compound & space group & case & functional & remark & highest Γ-point phonon frequency [1/cm] & experiment \\
\hline
LaS & Fm3̄m, cubic & at the lattice parameters of LaSe & DFT (PBEsol) & without LO-TO splitting & 218 & - \\
cubic perovskite TiBaO₃ & - & -0.5% strain applied along the [110] axis & DFT (r2SCAN) & without LO-TO splitting & 477 & unstrained TiBaO3 (P4mm): highest zone-centre phonon 515 cm⁻¹ (single crystal, Raman) \\
ZnNa₂ & I4/mcm, tetragonal & - & MACE-MPA-0 (machine-learned potential) & doubtful: it relaxed to a cell whose proportions differ from the given one's by over 8%; without LO-TO splitting & 171 & - \\
2H-SiGe & - & -2% strain applied along the [11̄00] axis & DFT-LDA & without LO-TO splitting & 419 & Si0.5Ge0.5 (diamond-type random alloy, Fd-3m): highest zone-centre phonon 490 cm⁻¹ (film, 300 K, Raman scattering) \\
PdMn & Pm3̄m, cubic & - & PET-OMat-S (machine-learned potential) & not the ground state; without LO-TO splitting & 194 & - \\
Tl2ClBr & P4/mmm & - & DFT-LDA & without LO-TO splitting & 146 & - \\
SnSi₃ & R3m, rhombohedral & +1.5% strain applied along the [112̄0] axis & AM05 & without LO-TO splitting & 468 & - \\
SnNbPb₂O₆ & Pmm2, orthorhombic & - & MACE-MPA-0 (machine-learned potential) & without LO-TO splitting & 797 & - \\